orthorhombic AlSc6Mg5 (Cmmm), magnesium-site tin (next to 6 Mg and 8 Sc), substituted fraction x = 1/15 by r²SCAN => N(E) within ~0.4 eV of EF 0.837 states/eV per atom
SnTiO3 (P-1) by HSE06 => computed largest spacing between adjacent energy levels near the Fermi level 3.476 eV, computed energy separation between the highest filled and lowest empty states 3.476 eV; vs experiment: SnTiO3 (R-3): band gap = 1.82 eV (powder, diffuse reflectance)
orthorhombic BiIn3Ag2 (1 1 0) (Fmm2), 4.9 Å thick by GGA-PBEsol => N(E) within ~0.2 eV of EF 0.428 states/eV per atom
triclinic ScAgH4Cr2O10 (P-1), neutral oxygen vacancy (site 3 of 5), 36-atom supercell, referenced to the pure elements by HSE06 => energy of formation 1.05 eV
orthorhombic Ru5VTa2 (Pbam), neutral tantalum-on-vanadium antisite defect, calculated in a cell of 32 atoms by BEEF-vdW => N(E) within ~0.4 eV of EF 0.559 states/eV per atom
tetragonal ZrCaLi2As4 (P4mm) by r²SCAN => a 3.797 Å, c lattice constant 10.59 Å
monoclinic BiSn2Sb3Te8 (Cm) by HSE06 => computed largest spacing between adjacent energy levels near the Fermi level 0.591 eV, computed energy separation between the highest filled and lowest empty states 0.591 eV
HfSnPt2Se8 (C2/m), neutral Hf-on-Pt antisite, 24-atom cell, from the pure elements by LDA (remark: doubtful: it includes the strain energy of another functional's geometry) => energy of formation -1.82 eV
orthorhombic Ti7As2S2 (Imm2), neutral sulfur vacancy, calculated in a cell of 33 atoms by r²SCAN+SOC => N(E) within ~0.4 eV of EF 0.721 states/eV per atom
orthorhombic MnYGe (Pnma), manganese-site molybdenum, substituted fraction x = 1/8 by MACE-MPA-0 (machine-learned potential) => energy of substitution 0.29 eV
Zr6Ga2Al (P-62m), (10-10) surface, 13.0 Å film by PET-OMAD-S (machine-learned potential) => surface energy σ 1.73 J m⁻²
monoclinic Pd5Se4 (0 1 0) (P2_1/c), 9.2 Å thick by GGA-PBEsol => surface energy σ 0.91 J m⁻²